Pb2ZrHfO6 (Pmm2, #25); DFT-r2SCAN; electron band mass: 0.33 m_0
TiW2MoS8 (P3m1, #156); optB88-vdW; N(E) within ~0.4 eV of E_F: 0.137 states/eV per atom
FeNiBi2 (Cmmm, #65), +2.4% axial strain in the [100] direction; DFT-PBEsol; cell length a: 5.523 angstrom; b: 9.677 angstrom; c: 8.840 angstrom; mass per unit volume: 11.23 g/cm3; mean nearest-neighbour (NN) spacing: 2.729 angstrom; minimum first-shell distance around Ni: 2.714 angstrom
TaVO5 (P2_1/m, #11), -3% axial strain along [100] at fixed cross-section; DFT-PBEsol; theoretical direct gap E_g,dir: 1.724 eV
RuH3 (R-3c, #167); DFT-PBEsol; theoretical VBM–CBM gap: 0.00 eV
GaAlO3 (P2_1, #4), +1.5% axial strain in the [100] direction; GLLB-SC; theoretical direct gap E_g,dir: 6.581 eV; vs lab value: GaAlO3 (alloy, R-3c): band gap = 6.45 eV (film, XPS energy-loss onset)
Ge2BiSb3Te8 (Cm, #8); HSE06@PBE (remark: doubtful: the step to a band edge, which was taken from another method's bands, may not hold here); theoretical direct gap E_g,dir: 0.355 eV
BaPCl (I4mm, #107), keeping the CaPCl lattice; DFT-PBEsol; theoretical VBM–CBM gap: 0.00 eV
TaNb3Si3Ge (Pm, #6), -1.2% axial strain in the [001] direction; DFT-PBEsol; N(E) within ~0.2 eV of E_F: 0.419 states/eV per atom; strain-induced change in total energy: 1.101 meV per atom; tension-positive uniaxial stress: -1.852 GPa
double perovskite Cs2AgInBr6 (Fm-3m); DFT-r2SCAN (remark: doubtful); hole effective mass (harmonic mean over directions): 0.525 m_0
orthorhombic tridymite (SiO2) (C222_1, #20), -2% axial strain in the [001] direction; HSE06@PBE; theoretical VBM–CBM gap: 7.40 eV; vs lab value: unstrained SiO2 (amorphous): band gap = 9.1 eV
BiSbS3 (C2, #5), +3.6% (100) biaxial strain, out-of-plane dimension fixed; DFT-r2SCAN; hole effective mass (harmonic mean over directions): 1.196 m_0
Cu2NF (P-4m2, #115), -1.5% (001) biaxial strain; DFT-PBE; cell length a: 2.896 angstrom; c: 5.664 angstrom; mass per unit volume: 5.595 g/cm3; mean nearest-neighbour (NN) spacing: 1.956 angstrom; minimum first-shell distance around N: 1.880 angstrom; maximum first-shell bond length around nitrogen: 1.880 angstrom
WPdSi (I4mm, #107); DFT-PBEsol; N(E) within ~0.2 eV of E_F: 0.922 states/eV per atom; average v_F: 3.206 10⁵ m/s
KTlI2 (P-3m1, #164); PET-MAD-S 1.6 (machine-learned potential); c44: 10.72 GPa; VRH Poisson's ratio: 0.311; longitudinal wave speed c_L in a polycrystal: 2.108 km/s; isotropic aggregate V_S: 1.105 km/s; θ_D^el: 104.0 K
Rb4Br3Cl (Pm-3m, #221); DFT-PBE (remark: without LO-TO splitting); highest phonon wavenumber at q = 0 (without LO–TO splitting): 89 cm^-1
CsCl-type AlRu; revPBE; N(E) within ~0.2 eV of E_F: 0.833 states/eV per atom; average v_F: 5.328 10⁵ m/s; G_Hill: 105.6 GPa; Young's modulus (Voigt–Reuss–Hill average): 268.7 GPa; c11: 305.8 GPa; c12: 141.9 GPa; vs lab value: shear modulus = 106 GPa (polycrystal, experimental column of Table 8), Young's modulus = 267 GPa (B2)
CaCd2ZnO4 (P3m1); DFT-PBE; electron band mass: 0.19 m_0
wurtzite MgO (P6_3mc, #186), +3% (11-20) biaxial strain; SCAN; strain-induced change in total energy: 11.32 meV per atom; mean in-plane normal stress in the tension-positive convention: 5.640 GPa
rutile FeF2 (P42/mnm); PET-OMat-S (machine-learned potential); atomic volume: 12.8 A^3/atom; vs lab value: volume = 12.17 Å³/atom (diffraction)
Mn6Pt5Cu (Pmmm, #47); PET-OMat-S (machine-learned potential); min. optical phonon freq. at Γ (imag. as negative): 47.58 cm^-1
InGaN2 (P3m1); HSE06@PBE; theoretical VBM–CBM gap: 1.06 eV; vs lab value: In0.5Ga0.5N (alloy, wurtzite, P63mc): band gap = 1.75 eV (film, 295 K, optical absorption)
CeGdCuO4 (Cmcm, #63); MACE-MPA-0 (machine-learned potential) (remark: without LO-TO splitting); highest phonon wavenumber at q = 0 (without LO–TO splitting): 528 cm^-1
LaYAl2O6 (I-42m, #121); DFT-PBE (remark: doubtful: it includes the strain energy of another functional's geometry); formation energy from the elements: -3.23 eV atom⁻¹